First-principles data

With DFT-PBE, we obtain for HfZrSi2O8 (C222) (-1% uniaxial strain along [100]) a strain energy of 0.656 meV per atom and a stress along the uniaxial loading direction (positive for tension) of -1.790 GPa.

Calculations on SD-Li2PNO2 with DFT-PBEsol yield a static dielectric constant ε_0 of 6.5.

With PET-OMAD-S (machine-learned potential), we obtain for BaZrPI (R3m) (-2.4% biaxial strain in the (10-10) plane) a volume per atom of 26.9 Å^3/atom.

Calculations on copper dialuminide (Cmmm, #65) with PW91 yield a DOS within ~0.2 eV of E_F of 0.351 states/eV per atom.

Calculations on ScAl5N6 (C2/m, #12) (+1% [010] uniaxial strain) with DFT-PBEsol yield an a-axis length of 5.045 angstrom, a lattice parameter b of 8.861 angstrom, a lattice parameter c of 5.042 angstrom, a mass density of 4.115 g/cm³, an average distance from each atom to its closest neighbor of 2.007 angstrom and a smallest first-neighbour distance of scandium of 2.142 angstrom.

Calculations on YbTiWO6 (P4mm, #99) with PET-OMat-S (machine-learned potential) yield a volume per atom of 13.1 Å^3/atom.

With SevenNet-0 (machine-learned potential), we obtain for potassium tetrafluorogallate (I4/mcm, #140) a formation enthalpy of -2.60 eV/atom.

With PW91, we obtain for ordered Si0.625Ge0.375 (P-43m, #215) a theoretical minimum direct band gap of 0.531 eV.

Calculations on TiNbSi4 (F222, #22) (under biaxial strain of +1.5% in the (100) plane, other dimensions fixed) with DFT-PBEsol yield a DOS within ~0.2 eV of E_F of 0.276 states/eV per atom, a strain energy of 8.054 meV per atom and a mean in-plane stress σ_∥ (positive = tensile) of 6.132 GPa.

Calculations on B1 lithium hydride (+3% [110] uniaxial strain) with DFT-PBE yield a theoretical band gap E_g of 2.80 eV.

Calculations on SnSi6Ge7 (R3, #146) (ε_biax = +0.8% in the (0001) plane) with DFT-PBEsol yield a strain perpendicular to the (0001) plane of -0.329 %.

With SevenNet-0 (machine-learned potential), we obtain for HfW2N3 (P2/m) (at 10 GPa) (remark: doubtful: it relaxed to a cell whose proportions differ from the given one's by over 8%) a volume per atom of 10.2 Å^3/atom.

Calculations on ordered Hg0.5Zn0.5Te (P3m1, #156) with r²SCANh yield a theoretical band gap E_g of 0.95 eV.

With DFT-HSE06, we obtain for ZrSi2O6 (C2, #5) a theoretical minimum direct band gap of 7.215 eV.

Calculations on ordered Sr0.5Ca0.5F2 (Imma, #74) with DFT-PBEsol yield a formation enthalpy of -3.95 eV/atom.

With TPSS, we obtain for CdSnSi2O6 (C2/c, #15) (ε_biax = -1.2% in the (001) plane) a CBM effective mass of 1.87 m₀.

Calculations on a 2D slab of SnPt2S2Te3Se (uniaxial strain of +2.4% parallel to the shortest primitive vector) with DFT-r2SCAN yield an a-axis length of 6.755 angstrom, a lattice parameter b of 6.618 angstrom, an average distance from each atom to its closest neighbor of 2.536 angstrom, a vertical height h between the lowest and highest atoms of 3.184 angstrom, a smallest first-neighbour distance of sulfur of 2.411 angstrom and a longest S–X distance (X = first-shell neighbor) of 2.593 angstrom.

With DFT-PBEsol, we obtain for wurtz-stannite copper zinc silicon sulfide a volume per atom of 17.6 Å^3/atom. In the lab, it shows a volume of 18.26 Å³/atom (296 K, diffraction).

With PET-OMat-S (machine-learned potential), we obtain for K3Na3Au6As4 (Cm, #8) (remark: without LO-TO splitting) an ω_max(Γ) of 225 cm⁻¹.

With DFT-PBE, we obtain for Ba2TiSnO6 (P4/mmm, #123) a volume per atom of 13.8 Å^3/atom.

Calculations on TiWRh3Co3 (P-4m2) with SevenNet-0 (machine-learned potential) yield a Voigt–Reuss–Hill shear modulus of 48.51 GPa, an E_Hill of 135.1 GPa, a C11 of 232.9 GPa, a C12 of 200.6 GPa, a C13 of 183.0 GPa and a C33 of 279.1 GPa.

Calculations on a 2D slab of VCrCl6 (+3% equibiaxial in-plane strain) with DFT-PBEsol yield an average distance from each atom to its closest neighbor of 2.345 angstrom, a vertical height h between the lowest and highest atoms of 2.628 angstrom, a smallest first-neighbour distance of chromium of 2.342 angstrom and a longest Cr–X distance (X = first-shell neighbor) of 2.342 angstrom.

Calculations on KNaFeF4 (I4mm, #107) (under 12 GPa) with DFT-PBEsol yield a net magnetization of 0.00 μ_B/atom.

With DFT-PBE, we obtain for Na2CdSnO4 (P-6m2, #187) a mass density of 4.711 g/cm³, an average distance from each atom to its closest neighbor of 2.127 angstrom, an a-axis length of 3.827 angstrom, a lattice parameter c of 9.481 angstrom and a mean distance d_avg of the 3 nearest atoms from the Cd site of 2.209 angstrom.